First-principles data

RbCrF6 (R-3), (11-20) facet, 3.8 Å thick layer / rMS-RPBEl / net magnetization: 0.12 μB/atom
NiAg2Cu4 (R3m), (11-20) facet, 4.0 Å thick layer / PBEsol / net magnetization: 0.08 μB/atom
CrRh8, (100) surface slab, roughly 8 Å in thickness, a {110} face of the cubic parent, outermost rhodium substituted with cobalt / r2SCAN / net magnetization: 1.09 μB/atom
SrMg6La5, (001) surface slab, roughly 8 Å in thickness, a {110} face of the cubic parent, outermost lanthanum substituted with neodymium / r2SCAN / net magnetization: 1.63 μB/atom
FePt4 (I4/m), (100) surface, 12.2 Å film / r2SCAN / net magnetization: 0.94 μB/atom
BaCuCrAs2 (I-4m2) / LDA / net magnetization: 0.58 μB/atom
PrRh2Si2 (I4/mmm) / PBEsol+U+SOC / net magnetization: 0.41 μB/atom
Ir3Co4 (R-3m) / PBEsol / net magnetization: 0.96 μB/atom
Mn2Ni4Zn3 (C2/m), (001) facet, 7.4 Å thick layer / PBEsol / net magnetization: 0.80 μB/atom
FeCoSn4 (I422), (100) facet, 9.5 Å thick layer / r2SCAN / net magnetization: 0.60 μB/atom
MnCoFe3Ni3 (I4mm) / PBEsol / net magnetization: 1.55 μB/atom
RhCoAl2 (P4/mmm) / r2SCAN (remark: doubtful) / net magnetization: 0.07 μB/atom
fergusonite GdNbO4, (110) facet, 14.4 Å thick layer / HSE06 / net magnetization: 1.17 μB/atom
Cs2RhF6 (P-3m1) / HSE06 / net magnetization: 0.11 μB/atom
ReAu5 (Amm2) / r2SCAN / net magnetization: 0.36 μB/atom
Fe12Ga3Ge (Imm2) / r2SCAN / net magnetization: 1.81 μB/atom
MnAu2Zn, (110) surface slab, thickness ~9 Å, Pt replacing the outermost Au atoms / r2SCAN / net magnetization: 1.14 μB/atom
CaFeNiAs2 (I-4m2) / LDA (remark: not the ground state) / net magnetization: 0.32 μB/atom [expt.: CaFeNiAs2 (alloy, I4/mmm): saturation moment per atom 0.04 μB (1.8 K, SQUID magnetization isotherm)]
Cd4FeOTeSe3 (P1) / SCAN+rVV10 / net magnetization: 0.40 μB/atom
MnPd3Al4 (P4/mmm), (110) facet, 6.3 Å thick layer / HSE12 / net magnetization: 0.47 μB/atom
CrMnRh6 (P4/mmm) / r2SCAN / net magnetization: 0.59 μB/atom
MnFeGe (Pmmn), (010) facet, 3.8 Å thick layer / PBEsol / net magnetization: 1.79 μB/atom
ErNi3Si2 (P6/mmm) / HSE06 (remark: doubtful: the cells may be in different spin or electronic states, so their differences needn't come from the stated change) / net magnetization: 0.58 μB/atom
ZrNbMn2 (Fm-3m), (110) facet, 4.4 Å thick layer / PBEsol / net magnetization: 0.76 μB/atom
La2RuCo3 (P6_3/mmc), (10-10) facet, 8.9 Å thick layer / HSE06 / net magnetization: 0.87 μB/atom
Ni2Co8Pt (C2/m) / PBEsol / net magnetization: 1.36 μB/atom
CeTiGe (I4/mmm) / PBEsol+SOC / net magnetization: 0.33 μB/atom
MnIr3 (Pm-3m) / LDA / net magnetization: 0.48 μB/atom
rhombohedral DyOF / HSE06 / net magnetization: 1.67 μB/atom
Nb3VO8 (C2/m) / HSE06 / net magnetization: 0.17 μB/atom
MnSn4Te5 (I4) / r2SCAN0 / net magnetization: 0.50 μB/atom
Fe2Pt, (001) film, about 11 Å thick, with Co for the outermost Fe / r2SCAN / net magnetization: 1.98 μB/atom